Calculated properties

r²SCAN predicts that Nb₅TaN₆ (P6̄2m) has an atomic volume of 11 Å3/atom.
GGA-PBE gives Au₃Mg (P6₃/mmc) an atomic volume of 18 Å3/atom. In the lab, Au3Mg (Cmcm) shows a volume of 16.92 Å³/atom (diffraction).
GGA-PBEsol gives Ga₂Al₂SbAs₃ (P3m1) (2 + 2 superlattice) an atomic volume of 24 Å3/atom.
GGA-PBE gives Zn₂MgCdS₄ (P4̄2m) an atomic volume of 22 Å3/atom.